r2SCAN gives CoFe (P-6m2, No. 187) ((0001) plane strained biaxially by -0.5%) a computed band gap of 0.00 eV. In the lab, unstrained CoFe (phase not stated) shows a band gap of 0 eV (metallic, no gap).
MEAM (force field) gives cobalt (Fm-3m, No. 225) a longitudinal speed of sound in a polycrystal of 5.942 km/s, a transverse speed of sound in a polycrystal of 3.159 km/s and an elastic Debye temperature of 471.8 K. In experiments on it, the Debye temperature is 410 K (cubic). In experiments on Co (P63/mmc), the longitudinal speed of sound is 5.73 km/s (polycrystal) and the transverse speed of sound is 3000 m/s, or 3 km/s.
rev-vdW-DF2 predicts that GaB5N6 (P-62m, No. 189) has a formation energy of -1.03 eV per atom.
PBE gives Pb2SiGe3 (P3m1, No. 156) a volume of 28.4 Å³ per atom.
PBE gives Ni3Fe (I4/mmm, No. 139) (remark: doubtful) a mean Fermi velocity of 2.460 10⁵ m/s.
PBEsol predicts that NaCuB2Te4 (I422) has a density of 6.040 g/cm³, a mean distance to the nearest neighbour of 2.453 Å, a lattice constant a of 7.544 Å, a lattice constant c of 5.976 Å and a mean distance from the Cu site to its 10 nearest neighbours of 3.159 Å.
PBE gives TiNbGe2Si2 (F222) (+2% uniaxial strain along [010]) a computed band gap of 0.00 eV.
PBE predicts that L12 Ni3Ge (remark: doubtful) has a density of states within about 0.2 eV of the Fermi level of 0.482 states/eV per atom.
PBE predicts that InAlPAs (Pmm2) (at 0.5 GPa) has a volume of 24.6 Å³ per atom.
LDA predicts that Mg5Se2Te3 (I-4m2, No. 119) has a volume of 30.1 Å³ per atom.
PBE predicts that Ti2HfCN2 (I4/mmm, No. 139) (remark: doubtful: it includes the strain energy of another functional's geometry) has a formation energy of -1.40 eV per atom.
PBEsol gives HCoSe2 (Cmcm) (at 2.5 GPa) a volume of 15.7 Å³ per atom.